Computed values

Ca2CdIBr5 (space group Cm) / HLE17 / conduction-band effective mass: 0.58 mₑ
Sc₂ZnGeO₆ (space group R3) / DD-PBE0 / calculated band gap: 5.8 eV
GaAl₂NP₂ (space group Imm2), at 6 GPa / GGA-PBEsol (remark: without LO-TO splitting) / highest phonon wavenumber at q = 0 (without LO–TO splitting): 732 cm⁻¹
H₂Pb₂Se₂BrCl (space group Cm) / r2SCAN+rVV10 / conduction-band effective mass: 0.65 mₑ
LaPd2Al (space group R-3m) / r²SCAN / mass per unit volume: 7.520 g/cc / mean NN distance: 2.736 Å / cell length a: 4.385 Å / c: 15.07 Å / average of the 6 shortest interatomic distances from the Al site: 2.606 Å
MnCu4In (space group F-43m), +3% uniaxial strain along [110], other dimensions held / SCAN+rVV10 / calculated band gap: 0.0 eV
KNa2H3 (space group Immm) / RS-DDH+SOC / calculated band gap: 5.5 eV
tetragonal zirconium oxide sulfide / OFR2 / volume per atom: 14 Å^3/atom; vs lab value: ZrOS (P213): volume 15.40 Å³/atom (diffraction)
CaAu₂Sn₂ intermetallic (space group P2₁/m) / PET-OMat-S (machine-learned potential) / incompressibility: 62 GPa
vanadium tungsten sulfide VW₂S₄ (space group C2/m) / MACE-MPA-0 (machine-learned potential) / ΔH_f: -0.6 eV atom⁻¹
GaAl₄N₂As₃ (space group I4̄m2) / rVV10 / ΔH_f: -0.5 eV atom⁻¹
ZrSn₂S₄Se₂ (space group P3m1), +1.5% uniaxial strain along [11-20] / HSE06+D3(BJ) / calculated band gap: 1.2 eV
magnesium cadmium mercury sulfide MgCd₂HgS₄ (space group Pm), -2.4% uniaxial strain along [001] / DD-RSH-CAM / calculated band gap: 2.7 eV
fcc aluminium, +3.38% shear strain between [001] and [110] / EAM (force field) / energy difference ΔE with respect to the unstrained lattice: 1.890 meV atom⁻¹ / shear stress component: 1.089 GPa
MgVGe (space group P4/nmm), at 6 GPa / HSEsol / calculated band gap: 0.0 eV
Ag4SnSb (space group C2/m) / r²SCAN / ΔH_f: 0.1 eV atom⁻¹